Computed values

Task: estimate the PBE+U result for Na4Cr3FeO8 (space group C2).
Answer: average volume per atom 10.8 Å^3/atom

Q: What does DFT-LDA give for hexagonal chromium selenide CrSe2 (space group P63/mmc, no. 194) (-2% equibiaxial strain in (0001)) (remark: without LO-TO splitting)?
A: The top zone-centre optical mode is 419 cm⁻¹.

Q: What does DFT (PBEsol) give for FeB4 (space group Pnnm) (at 2.5 GPa)?
A: The calculated band-gap energy is 0.00 eV.
Experimentally, FeB4 (Pnnm) at ambient pressure has a band gap of 0 eV (a metal, no gap).

Task: estimate the DFT (PBEsol) result for SnPtS4 (space group P-3m1).
Answer: harmonic mean of the directional hole effective masses 1.070 m_0

Q: What does DFT (PBE) give for monoclinic tantalum niobium oxide TaNbO5 (space group Pm, no. 6) (uniaxially strained by -1% along [001])?
A: The harmonic mean of the directional hole effective masses is 1.907 m_0.

Q: What does DFT (PBEsol) give for Mg3CdZn2O6 (space group Cm) (+1.2% biaxial strain in the (001) plane)?
A: The average volume per atom is 12.6 Å^3/atom.

Task: estimate the SevenNet-0 (machine-learned potential) result for tetragonal SnHfSi2O8 (space group I-4m2, no. 119).
Answer: single-crystal elastic constant C44 83.77 GPa, ν (Hill average) 0.304, polycrystalline P-wave velocity 7.338 km s⁻¹, aggregate shear-wave velocity V_S 3.894 km s⁻¹ and Debye temperature from elastic constants 581.5 K

Q: What does DFT (PBEsol) give for bcc Ta?
A: The N(E) within ~0.2 eV of E_F is 1.302 states/eV per atom and the Fermi-surface average of v_F is 6.134 10⁵ m/s.